Computed values

[r²SCAN-L] anatase HfO₂ [I4₁/amd], at 3 GPa: volume = 13.7 Å³/atom; vs lab value: HfO2 (P21/c) at ambient pressure: volume = 11.53 Å³/atom (diffraction)